Calculated properties

According to DFT-LDA, a sheet of WMoS3Te (Cm) (1 layer) (remark: doubtful) has an E_vac − E_CBM of 4.8 eV. In experiments on ZnSnSb2 (I-42d), the bulk modulus is 52.6 GPa (polycrystal, from pulse-echo speeds of sound extrapolated to zero porosity). According to DFT-LDA, chalcopyrite-type zinc tin antimonide has a K_0 of 51 GPa. At the DFT (PBEsol) level, the Zr_Hf (q = 0) defect in HfZrRuRh (F-43m) (32 atoms/cell) shows a mean density of states in a window of roughly ±0.4 eV centred on E_F of 0.756 states/eV per atom. According to r²SCAN+D3(BJ), the Al_Nb defect in Zr3NbTe8 (R-3m) (1 of 4 replaced) has an energy of substitution of 0.7 eV. At the r2SCAN meta-GGA level, a neutral Se vacancy (site 8 of 8) in Pb4Cd3SnSe8 (Pm) (32-atom cell) shows a theoretical largest eigenvalue gap in the neighborhood of the Fermi level of 0.495 eV and a theoretical HOMO-LUMO gap of 0.495 eV. At the MACE-MPA-0 (machine-learned potential) level, Ti3WAl2C2 (P3m1) (remark: without LO-TO splitting) shows a highest optical phonon frequency at Γ of 597 1/cm. According to HSE06 hybrid DFT, the (11-20) surface of AgNiS2 (P63/mmc) (8.3 Å film) has a mean density of states in a window of roughly ±0.2 eV centred on E_F of 0.326 states/eV per atom. According to vdW-DF3-opt1, the Ni_Au defect in Y5Ru2Au (Fmmm) (1 of 4 replaced) has a mean density of states in a window of roughly ±0.4 eV centred on E_F of 0.809 states/eV per atom. At the HSE06 hybrid DFT level, Zr11ScNb2Rh10 (Cm) shows a mean density of states in a window of roughly ±0.4 eV centred on E_F of 0.528 states/eV per atom. According to r2SCAN meta-GGA, the O_i (q = 0) defect in Rb4IrO4 (C2/m) (36 atoms/cell) has a largest displacement of a host atom of 0.721 Å. According to r2SCAN meta-GGA, the Se_Si defect (site 1 of 2) in alpha-silicon nitride (1 of 12 replaced) has an energy of substitution of 8.4 eV. At the DFT (PBEsol) level, the Fe_Ga defect (site 1 of 2) in GaAl2N2As (P1) (1 of 8 replaced) (remark: doubtful: this method may have relaxed the cell to another structure than the given one) shows a mean density of states in a window of roughly ±0.4 eV centred on E_F of 0.119 states/eV per atom, a spin polarization around the Fermi energy of -29.21 %, a total magnetic moment per cell of 3.327 μ_B and a maximum site-projected spin moment of 2.746 μ_B. According to HSE06 hybrid DFT, LiBa2AgP2 (P-6m2) has a theoretical band gap E_g of 1.1 eV. At the TASK level, InSiTe3 (P-31m) shows a theoretical largest eigenvalue gap in the neighborhood of the Fermi level of 1.057 eV and a theoretical HOMO-LUMO gap of 1.057 eV. According to DFT (PBEsol), the Na_Ca defect in Ca6VO8 (Fm-3m) (1 of 12 replaced) (remark: doubtful: the average over energy may be far from the value at the Fermi level itself, and can even change the other way) has a mean density of states in a window of roughly ±0.4 eV centred on E_F of 0.278 states/eV per atom and a spin polarization around the Fermi energy of 72.14 %. At the DFT (PBEsol) level, the B_Ge defect (site 2 of 2) in ordered Sn0.25Ge0.75O2 (C2) (1 of 6 replaced) shows a total magnetic moment per cell of 1 μ_B and a maximum site-projected spin moment of 0.234 μ_B. According to HSE06 hybrid DFT, the Al_Hg defect in Hg2NiTeO6 (R-3) (1 of 8 replaced) (remark: not the ground state; doubtful: the moment doesn't fit the electron count, so bands are partly filled on this k-mesh) has a theoretical largest eigenvalue gap in the neighborhood of the Fermi level of 1.562 eV, a theoretical HOMO-LUMO gap of 0.000 eV, a total magnetic moment per cell of 7.25 μ_B and a maximum site-projected spin moment of 1.730 μ_B. At the TM level, the Nb_Pd (q = 0) defect (site 3 of 4) in YNb2Pd9 (P4/mmm) (24 atoms/cell) shows a mean density of states in a window of roughly ±0.4 eV centred on E_F of 0.527 states/eV per atom. At the TASK level, the O_i (q = 0) defect in TiRhCu (I4mm) (27 atoms/cell) shows a mean density of states in a window of roughly ±0.4 eV centred on E_F of 0.499 states/eV per atom. At the r2SCAN meta-GGA level, the As_S defect (site 1 of 6) in ordered Cd0.125Zn0.875S0.75Se0.25 (Cm) (1 of 12 replaced) shows a unit-cell parameter a of 26.57 Å, a lattice constant b of 3.907 Å, a c of 6.737 Å, a mean distance between the dopant and its 4 nearest neighbours of 2.444 Å and a volume change per atom of 0.718 %. At the TM level, the Sn_Ta (q = 0) defect in TaSnS2Se2 (P-3m1) (relative to the pure elements, supercell of 24 atoms) (remark: doubtful: it includes the strain energy of another functional's geometry) shows an E_form of 1.7 eV. According to r2SCAN meta-GGA, the As_Si defect in Sc3SiC (Pm-3m) (1 of 7 replaced) has a mean density of states in a window of roughly ±0.4 eV centred on E_F of 0.454 states/eV per atom. At the TM level, Ba2YO3F (P4/nmm) shows a harmonic mean of the directional hole effective masses of 1.210 m₀. At the HSE06 hybrid DFT level, a (001) film of Ba2CoN2 (around 13 Å in thickness, indices relative to the ordered structure's axes, outermost N exchanged for O) shows a maximum site-projected spin moment of 1.707 μ_B. At the PET-OMAD-S (machine-learned potential) level, Ga4Al4AsPSb6 (Cm) shows an E_f of -0.1 eV atom⁻¹. According to HSE06 hybrid DFT, ordered PbSn2Te0.5S0.5Se2 (Cmmm) (remark: doubtful: it includes the strain energy of another functional's geometry) has a mixing energy relative to PbSn2SSe2 and PbSn2TeSe2 in the I4/mmm structure of 11.90 meV/atom. According to MVS, Bi3Sb2Te2 (100) (C2/m) (14.4 Å thick layer) has a theoretical band gap E_g of 0.0 eV. According to r²SCAN+SOC, TiMoAlC (11-20) (P6_3mc) (7.5 Å thick layer) has a work function φ of 3.6 eV. At the r²SCAN+D3(BJ) level, a sheet of YBiO2I2 (P4mm) (1-layer slab) (remark: doubtful) shows a VBM depth below vacuum of 6.5 eV. According to HSE06 hybrid DFT, the Mn_Cu defect in Ba2MgCu2 (P4/mbm) (Mn doping level: 12.5%) has a mean density of states in a window of roughly ±0.4 eV centred on E_F of 0.640 states/eV per atom, a spin polarization around the Fermi energy of -2.62 %, a total magnetic moment per cell of 4.805 μ_B and a maximum site-projected spin moment of 4.676 μ_B. At the r2SCAN meta-GGA level, the F_O defect (6-fold site) in lanthanum cuprate (Cmce) (1 of 16 replaced) shows an energy of substitution of -0.7 eV. At the PET-OMat-S (machine-learned potential) level, the Zn_Ni defect in nickel trialuminide (Pmmm) (1 of 8 replaced) shows an energy of substitution of 1.4 eV.